Task: estimate the r²SCAN+D3(BJ) result for Hf2ZrNbS8 [P3m1] (at 8 gigapascals).
Answer: volume 18.8 Å³ per atom

Task: estimate the GGA-PBEsol result for V6InSn [Pm-3].
Answer: volume 14.7 Å³ per atom

Q: What does HSE06+D3 give for PtSeS [Pm] (Pm order with 50% unlike pairs)?
A: The volume is 20.4 Å³ per atom.

Task: estimate the PET-OMat-S (machine-learned potential) result for W2Pt4Ni3 [C2/m] (-2.4% uniaxial strain along [100]).
Answer: volume 13.9 Å³ per atom

Task: estimate the PET-OMAD-S (machine-learned potential) result for Hf4TeS [P-6m2] (P-6m2 ordering, 0% unlike pairs).
Answer: volume 20.9 Å³ per atom

Q: What does vdW-DF2 give for SiHBr3 [P63] (at 8 gigapascals)?
A: The volume is 22.3 Å³ per atom.

Task: estimate the GGA-PBEsol result for V7InN2 [P4/mmm].
Answer: volume 12.4 Å³ per atom

Task: estimate the Stillinger-Weber (force field) result for HgZn3STe3 [R3m].
Answer: volume 27.1 Å³ per atom

Task: estimate the HSE06+D3 result for C12H10Cl2ZnN2O4 [P-1] (uniaxial [100] strain of -3%).
Answer: volume 10.3 Å³ per atom

Task: estimate the GGA-PBEsol result for RuCoO3 [R-3].
Answer: volume 9.3 Å³ per atom

Task: estimate the OFR2 result for Ta2Co5NiAl4 [I4/mmm].
Answer: volume 12.1 Å³ per atom

Q: What does OFR2 give for gamma-MoC [P-6m2]?
A: The volume is 10.3 Å³ per atom.

Task: estimate the MACE-MPA-0 (machine-learned potential) result for TaNb2W4Ru [R-3m].
Answer: volume 16.5 Å³ per atom

Task: estimate the HSE result for Ca4HgTe4S [Immm].
Answer: volume 30.2 Å³ per atom

Task: estimate the EAM (force field) result for CoAg4Cu3 [P3m1] (-1.5% (10-10) biaxial strain).
Answer: volume 14.5 Å³ per atom

Q: What does EAM (force field) give for Ta4Pd [I4/m] (at 2.5 gigapascals)?
A: The volume is 17.6 Å³ per atom.

Task: estimate the r²SCAN result for chalcopyrite-type ZnGeP2 (uniaxial [110] strain of +3%).
Answer: volume 20.2 Å³ per atom
In the lab, unstrained ZnGeP2 (I-42d) shows a volume of 20.05 Å³/atom (diffraction).

Q: What does SevenNet-0+D3(BJ) (machine-learned potential) give for oxammite (C2H10N2O5) (+1.6% (100) biaxial strain)?
A: The volume is 8.2 Å³ per atom.
Measurements on unstrained C2H10N2O5 (P21212) find a volume of 8.12 Å³/atom (diffraction).

Q: What does GGA-PBEsol give for Sc5Ni4Ga [P4/mmm]?
A: The volume is 15.8 Å³ per atom.

Q: What does r²SCAN give for Pb2SnS3 [Pmmn] (-1% (001) biaxial strain)?
A: The volume is 26.1 Å³ per atom.

Task: estimate the r²SCAN+rVV10 result for LaCoSn6 [P4/mmm] (at 1.5 gigapascals).
Answer: volume 25.3 Å³ per atom

Task: estimate the MACE-MPA-0 (machine-learned potential) result for rock-salt CaO [Fm-3m] (-2.4% (110) biaxial strain).
Answer: volume 13.6 Å³ per atom
When unstrained CaO (Fm-3m) is measured, the volume is 13.97 Å³/atom (293 K, diffraction).

Q: What does Stillinger-Weber (force field) give for CdHg2Zn2S5 [R3m] (at 8 gigapascals)?
A: The volume is 20.9 Å³ per atom.

Q: What does optPBE-vdW give for PtRh3Al [Imm2]?
A: The volume is 14.5 Å³ per atom.